Simulation summary

1. Ni3InH [P63/mmc]: DFT (PBE) D_calc 8.96 g/cc, E_hull (compound itself excluded from the hull) -29 meV/atom, E_coh 3.89 eV atom⁻¹, DOS at the Fermi level 0.39 per eV per atom
2. α-sodium antimony disulfide: r2SCAN meta-GGA formation energy from the elements -0.8 eV atom⁻¹
3. TiMnPt [P4/nmm]: r2SCAN meta-GGA D_calc 10.77 g/cc, E_hull (compound itself excluded from the hull) 80 meV/atom, E_coh 5.16 eV atom⁻¹, DOS at the Fermi level 0.69 per eV per atom
4. Mn2Ni4GaAl [P4/mmm]: r2SCAN meta-GGA net spin moment 1.2 μ_B/atom
5. KMn3AsSe2 [Immm]: r²SCAN+rVV10 largest local moment 3.99 μ_B, μ_0M 0.00 T, ferromagnetic stabilization energy relative to the lowest competing magnetic order -460 meV per magnetic atom
6. Na2WTcO6 [P21/c]: r2SCAN meta-GGA D_calc 6.28 g/cc, E_coh 5.46 eV atom⁻¹
7. Ni2TaSn [Fm-3m]: r2SCAN meta-GGA incompressibility 200 GPa
8. Li7Zn10Al3 [R3]: r2SCAN meta-GGA net spin moment 0.0 μ_B/atom
9. Ni3Si [P63/mmc]: r2SCAN meta-GGA incompressibility 240 GPa
10. Cs2HgPb [Cmcm]: DFT (PBE) net spin moment 0.0 μ_B/atom
11. Cs2MnCrS4 [Imm2]: r2SCAN meta-GGA formation energy from the elements -1.2 eV atom⁻¹
12. K3NpMo2O10 [P-1]: r2SCAN meta-GGA (remark: the magnetic order is undecided) net spin moment 0.0 μ_B/atom
13. SiBPO6 [P1]: r2SCAN meta-GGA cell volume per atom 10 Å³/atom
14. SmAsS [Pnma]: r²SCAN+rVV10 (remark: 4f moments left out) net spin moment 0.0 μ_B/atom
15. Fe2OCl4 [C2/m]: r²SCAN+rVV10 D_calc 3.12 g/cc, E_hull (compound itself excluded from the hull) 38 meV/atom, E_coh 3.82 eV atom⁻¹
16. Cs3OCl [R-3]: HSE06 hybrid DFT computed smallest valence-to-conduction band separation at the same k-point 2.45 eV
17. Na2UF6 [Immm]: r²SCAN+U cell volume per atom 14 Å³/atom [experimental value: Na2UF6 (P3): volume 13.01 Å³/atom (diffraction)]
18. Cs2PdI4Br2 [I4/mmm]: HSE06 hybrid DFT computed band-gap energy 0.6 eV
19. Y3Ni2Ge3Si [Amm2]: r2SCAN meta-GGA formation energy from the elements -0.8 eV atom⁻¹
20. Ba2OsN4 [C2/m]: DFT (PBE) formation energy from the elements -0.5 eV atom⁻¹
21. NaO3 (sodium ozonide) [Pmmn]: r²SCAN+rVV10 largest local moment 0.30 μ_B, μ_0M 0.00 T, ferromagnetic stabilization energy relative to the lowest competing magnetic order -3 meV per magnetic atom
22. Pb2Mn3O8 [C2/m]: DFT (PBE) formation energy from the elements -1.6 eV atom⁻¹
23. NaNbF6 [Fm-3m]: TASK computed TASK band gap indirectness (E_dir − E_g) 0.00 eV
24. Ni5PtAl4 [R-3m], no spin: r2SCAN meta-GGA formation energy from the elements -0.6 eV atom⁻¹